[DFT (PBEsol)] rhombohedral cadmium chromium selenide CdCrSe2 (R3m), -2% uniaxial deformation along [11-20]: volume = 25.5 Å³ per atom
[DFT (PBEsol)] tetragonal GaAgS2, I-42d symmetry prior to optimization: volume = 20.9 Å³ per atom; vs lab value: volume = 21.30 Å³/atom (diffraction)
[PET-OMat-S (machine-learned potential)] Ni3Cu4 (C2/m): volume = 11.3 Å³ per atom
[DFT (PBEsol)] GdN (Fm-3m): volume = 14.9 Å³ per atom; vs lab value: volume = 15.62 Å³/atom (diffraction)
[Stillinger-Weber (force field)] rhombohedral ordered ZnSe0.4Te0.6 (R3m): volume = 26.1 Å³ per atom
[SevenNet-l3i5 (machine-learned potential)] CrTiHfN3 (P3m1), -1.2% uniaxial strain along [0001]: volume = 10.0 Å³ per atom
[DFT (PBEsol)] trigonal copper cadmium indium oxide CuCdInO3 (P3m1), external pressure of 10 GPa: volume = 11.3 Å³ per atom
[Tersoff (force field)] monoclinic GeSi2 (C2/m), biaxial ε_∥ = +3%, (001) plane: volume = 21.6 Å³ per atom
[PET-OMat-S (machine-learned potential)] inverse perovskite AlSc3N: volume = 17.3 Å³ per atom
[Stillinger-Weber (force field)] zinc-blende ZnS (F-43m), at 3 GPa: volume = 19.2 Å³ per atom; vs lab value: ZnS (F-43m) at ambient pressure: volume = 19.84 Å³/atom (diffraction)
[optB88-vdW] hexagonal tantalum selenide TaSe2 (P63/mmc): volume = 23.0 Å³ per atom; vs lab value: volume = 21.58 Å³/atom (diffraction)
[DFT (PBEsol)] monoclinic yttrium scandium aluminum nitride YSc2AlN4 (Cm), biaxial ε_∥ = +0.75%, (100) plane: volume = 11.5 Å³ per atom
[PET-OMAD-S+D3(BJ) (machine-learned potential)] trigonal AlB2As3 (P-3m1), external pressure of 1.5 GPa: volume = 15.2 Å³ per atom
[DFT (PBE)] monoclinic Cd-Al compound CdAl5 (P2/m): volume = 17.7 Å³ per atom
[PET-OMat-S (machine-learned potential)] trigonal scandium yttrium aluminum oxide ScYAl2O6 (P-3m1), biaxial ε_∥ = -2%, (0001) plane: volume = 11.1 Å³ per atom
[PBE+D3(BJ)] trigonal GaIn3Se3S (P3m1), biaxial ε_∥ = +1.5%, (0001) plane: volume = 27.8 Å³ per atom
[DFT (PBE)] rhombohedral ordered Mg0.2Cd0.8O (R3m): volume = 16.1 Å³ per atom
[DFT (PBEsol)] hexagonal Li-Mg compound Li7Mg (P-6m2): volume = 20.2 Å³ per atom
[PET-OMat-S (machine-learned potential)] V2CrTa3C6 (C2/m), +1.6% biaxial strain in the (100) plane: volume = 10.4 Å³ per atom
[PET-OMat-S (machine-learned potential)] trigonal ZnCdSeTe (P3m1): volume = 29.8 Å³ per atom
[rev-vdW-DF2] trigonal tin molybdenum sulfide SnMoS4 (P3m1), external pressure of 4 GPa: volume = 18.8 Å³ per atom
[GFN1-xTB (tight binding)] tetragonal gallium aluminum arsenide Ga2AlAs3 (I-4m2): volume = 23.2 Å³ per atom
[rVV10] MgGe2PbO5 (P3m1): volume = 15.1 Å³ per atom
[DFT (r2SCAN)] orthorhombic ordered Cd0.1Zn0.9 (Amm2), biaxial ε_∥ = +1.5%, (001) plane: volume = 15.2 Å³ per atom
[PET-MAD-S 1.6 (machine-learned potential)] cubic SrF2 (Fm-3m), external pressure of 2 GPa: volume = 15.8 Å³ per atom; vs lab value: SrF2 (Fm-3m) at ambient pressure: volume = 16.26 Å³/atom (diffraction)
[DFT (PBE)] RuAs4 (P21/c), -2% biaxial strain in the (100) plane: volume = 18.9 Å³ per atom
[DFT (PBEsol)] hexagonal tantalum iron germanide TaFeGe (P-62m), FM: volume = 13.8 Å³ per atom
[optB88-vdW] tetragonal CdGe2ZnSe4 (P4mm), external pressure of 3 GPa: volume = 23.2 Å³ per atom
[MACE-MPA-0 (machine-learned potential)] rock-salt CsCl (Fm-3m): volume = 43.7 Å³ per atom; vs lab value: volume = 43.24 Å³/atom (diffraction)
[DFT (PBE)] CuAl5S8 (F-43m): volume = 18.0 Å³ per atom
[DFT (PBEsol)] monoclinic yttrium indium nitride YInN2 (P21/m), biaxial ε_∥ = -1.5%, (010) plane: volume = 13.2 Å³ per atom
[PET-MAD-S 1.6+D3(BJ) (machine-learned potential)] wurtzite InAs (P63mc): volume = 28.0 Å³ per atom; vs lab value: InAs (F-43m): volume = 27.79 Å³/atom (diffraction)